BaZn3S4 [I-42m] by TASK -> computed band gap 2.20 eV
dimorphite (tetraarsenic trisulfide) by r²SCAN+rVV10 -> average volume per atom 26.3 Å3/atom; vs observed: volume = 26.28 Å³/atom (diffraction)
Hf5CuSn3 [P6_3/mcm, No. 193] by r2SCAN -> net magnetic moment μ 0.00 μB/atom
AgAlSi2P4 [I-42m, No. 121] by HSE06+D3 -> computed minimum direct energy gap 1.42 eV, computed energy gap including spin-orbit interaction 1.35 eV, ρ_calc 3.47 g/cm3, ΔE vs. competing phases 77 meV atom⁻¹
Tl2ScInS4 [R-3m, No. 166] by r²SCAN+rVV10 -> net magnetic moment μ 0.00 μB/atom
Bi2NiMnO6 [P21/c] by r²SCAN+U -> compression modulus 142 GPa
Hg3ZnAs2Br2 [Pc, No. 7] by r2SCAN -> compression modulus 11 GPa
Sc3MgZr4VTc15 [P3m1, No. 156] by PBEsol -> net magnetic moment μ 0.00 μB/atom
Sr6PbFe4O10Cl6 [P-4m2, No. 115] by r²SCAN+U -> highest magnetic moment on any atom 3.78 Bohr magnetons, saturation magnetisation μ_0M_s 0.00 T, energetic preference for ferromagnetism over the lowest-lying alternative ordering -300 meV per magnetic atom
LiNbTcBi [F-43m, No. 216], carriers: holes by full matrix elements in PBEsol, on HSE06's bands -> hole mobility calculated with full matrix elements 250 cm²/(V s)
Cu3MgO4 [P4_2/m, No. 84] by r²SCAN+U -> average volume per atom 10.1 Å3/atom
TiRu4Si3 [I41/amd] by r2SCAN -> pressure derivative of the highest zone-centre vibrational frequency 2.38 cm⁻¹ per GPa, mode Grüneisen parameter γ_i for the highest zone-centre optical mode 1.42, dω/dP of the highest Raman-active mode 2.38 cm⁻¹ per GPa, minimum Grüneisen parameter of zone-center modes above 50 cm⁻¹ 1.29, bulk modulus under hydrostatic pressure 275 GPa, highest Γ-point phonon frequency without LO–TO splitting 461 1/cm
Mg2Ti3Rh2AuIn3 [I-4m2], (001) surface by r2SCAN -> E_surf 1.28 J m⁻²
TmMgGa [P-62m, No. 189] by r2SCAN -> ρ_calc 6.75 g/cm3, ΔE vs. competing phases -37 meV atom⁻¹, DOS at E_F 0.11 per eV per atom
TaB12 [Fm-3m] by r2SCAN -> ρ_calc 5.26 g/cm3, ΔE vs. competing phases 186 meV atom⁻¹, atomization energy per atom 6.33 eV/atom, DOS at E_F 0.11 per eV per atom
PtBe4Al [P-6m2], (11-20) surface by r2SCAN -> vacuum work function 4.63 eV
LaAsO4 [I41/amd], temperature: 300 by Boltzmann equation in r²SCAN -> orientation-averaged phonon thermal conductivity at 300 K from r²SCAN Boltzmann transport calculations 9.18 W/mK, r2SCAN BTE phonon thermal conductivity κ_ph in the direction of poorest heat conduction at 300 K 7.90 W/mK, ratio of maximum to minimum directional lattice thermal conductivity at 300 K from the Boltzmann transport equation with the r2SCAN functional 1.49, average phonon linewidth-to-frequency ratio at 300 K from the Boltzmann transport equation with r2SCAN 1.34 %, wave-like tunneling fraction of the lattice thermal conductivity at 300 K from the Boltzmann transport equation with r2SCAN 3.45 %
CaV3O8 [P2_1/m, No. 11] by r²SCAN+U (remark: the magnetic order is undecided) -> net magnetic moment μ 0.08 μB/atom
In4SeS3 [Cc, No. 9] by r²SCAN+rVV10 -> computed band gap 1.84 eV
Li2PdSc4Si8O24 [P-1, No. 2] by r2SCAN -> average volume per atom 12.0 Å3/atom
Cu13Al3 [Amm2, No. 38] by r2SCAN -> net magnetic moment μ 0.00 μB/atom
Ba3Ag2Si2Te8 [I-42d, No. 122], temperature: 300 by Boltzmann equation in PET-MAD, on a structure that the potential relaxed and DFT didn't -> mean frequency-normalised phonon linewidth at 300 K from MLIP-based Boltzmann transport 13.32 %
SrMgAl4C4 [P2/m] by r2SCAN -> ρ_calc 3.44 g/cm3, ΔE vs. competing phases 48 meV atom⁻¹, atomization energy per atom 4.99 eV/atom
PbNd3Sn3TaO14 [C2/c, No. 15] by r2SCAN -> phononic thermal conductivity κ_ph parallel to the crystallographic a axis at 300 K from the BTE at the r2SCAN level 1.65 W/mK, b-axis lattice thermal conductivity at 300 K from the Boltzmann transport equation with r2SCAN 1.45 W/mK, c-axis κ_lat at 300 K from first-principles Boltzmann transport (r²SCAN) 1.78 W/mK, phonon MFP at 50% of cumulative κ_L at 300 K from the Boltzmann transport equation with r2SCAN 5.1 nm, isotope-pure κ_ph at T = 300 K, averaged over directions (BTE, r2SCAN) 1.61 W/mK, relative weight of four-phonon processes in the scattering of heat-conducting phonons at 300 K (r2SCAN Boltzmann transport) 19.0 %